At the DFT-HSE06 level, a neutral La antisite on the Ga site in tetragonal LaIr2Ga2 (I4/mmm) (25-atom simulation cell) shows a density of states within about 0.4 eV of the Fermi level of 0.327 states/eV per atom.
According to PET-OMat-S (machine-learned potential), a neutral B interstitial in UFe2B6 (Immm) (27-atom cell, from the pure elements) has a formation energy of 3.37 eV.
According to r2SCAN+SOC, the hexagonal FrZnAs(11-20) surface (P-6m2) (4.2 Å thin film) has an ionization potential of 2.86 eV.
At the HSE12+SOC level, monoclinic In3Al2NP4 (Cm) shows a calculated smallest direct gap of 1.536 eV and a hole mass (harmonic mean over directions) of 0.284 m_e.
In experiments on Mg0.4Cd0.6Te (alloy, F-43m), the band gap is 2.35 eV (film, 5 K). According to DFT-HSE06, the orthorhombic ordered Mg0.4Cd0.6Te(100) surface (Imm2) (6.9 Å thin film) has a calculated smallest direct gap of 2.664 eV.
According to HSE12, the orthorhombic LiCaSb(001) surface (Pnma) (12.3 Å thin film) has an ionization potential of 3.05 eV.
At the DFT-r2SCAN level, Ca2MgWO6 (P21/c) shows a calculated smallest direct gap of 3.919 eV.
According to DFT-HSE06, the (010) surface of Cs2WO2F4 (C2/m) (6.1 Å film) has an ionization potential of 6.45 eV.